Simulation summary

formula; symmetry; case; theory; result; expt.
manganese gallium selenide (MnGa₂Se₄); I4̄, No. 82; [001] axis strained by +1%, remaining dimensions unchanged; DFT-LDA; largest spin moment on one atom 4.246 μB; unstrained MnGa2Se4 (I-4): ordered moment = 4.8 μB (for Mn, neutron powder diffraction at 4.2 and 3 K)
Sc₂SSe₂; I4₁md, No. 109; at 2 GPa; GGA-PBEsol; median energy of the optical transitions 4.463 eV; -